Computed values

When SnCuAgTi (F-43m, No. 216) (on the lattice of TiRhCuSn) is calculated with vdW-DF2, the computed bandgap energy is 0.00 eV.
We ran hybrid DFT (HSE06) on GaB4As2P2Sb (P1, No. 1) and found that its computed bandgap energy is 1.54 eV.
When MgCdV2O7 (C2) is calculated with HSE03, the computed bandgap energy is 3.95 eV.
We ran GLLB-SC on Cs2NaInCl6 (Fm-3m) and found that its computed bandgap energy is 5.84 eV. Experiment gives Cs2NaInCl6 (Fm-3m) an optical gap of 4.9 eV (powder, UV-vis absorption).
We ran DFT-LDA on TiSn2S3Se3 (P3m1, No. 156) and found that its computed bandgap energy is 0.21 eV.
When ordered Hg0.25Cd0.75S0.75Se0.25 (R3m, No. 160) (on the lattice of HgZn3S3Se) is calculated with r2SCAN+D3(BJ), the computed bandgap energy is 0.97 eV.
When ordered Cs0.5K0.5MgSb0.25As0.75 (I4mm, No. 107) (-0.75% biaxial strain in the (001) plane) is calculated with hybrid DFT (HSE06), the computed bandgap energy is 1.58 eV.
When ZnBeSe2 (Pmc21, No. 26) is calculated with GW (G0W0@PBE), the computed bandgap energy is 3.60 eV.
We ran evGW0@PBEsol on ordered In0.25Ga0.5Al0.25As (Pmm2, No. 25) and found that its computed bandgap energy is 1.25 eV.
We ran TASK on GaYO3 (R32, No. 155) and found that its computed bandgap energy is 5.05 eV.
We ran HSE12s on InZn2SrSi (I4mm, No. 107) and found that its computed bandgap energy is 0.00 eV.
We ran GAM on ZrRb2Cl4Br2 (I4/mmm, No. 139) (on the lattice of Rb2TiCl4Br2) and found that its computed bandgap energy is 2.97 eV. Experimentally, unstrained ZrRb2Cl4Br2 (alloy, Fm-3m) has an optical gap of 3.78 eV (optical band gap).
We ran hybrid DFT (HSE06) on MoN2F4 (P-1) and found that its computed bandgap energy is 2.18 eV.
We ran hybrid DFT (HSE06) on ScPbIO6 (P312) and found that its computed bandgap energy is 3.56 eV.
When ordered Cu5Sn0.5Ge0.5 (C2/m, No. 12) is calculated with BLYP, the computed bandgap energy is 0.00 eV.
We ran hybrid DFT (HSE06) on AuMg2Sr (Cmcm, No. 63) and found that its computed bandgap energy is 0.00 eV.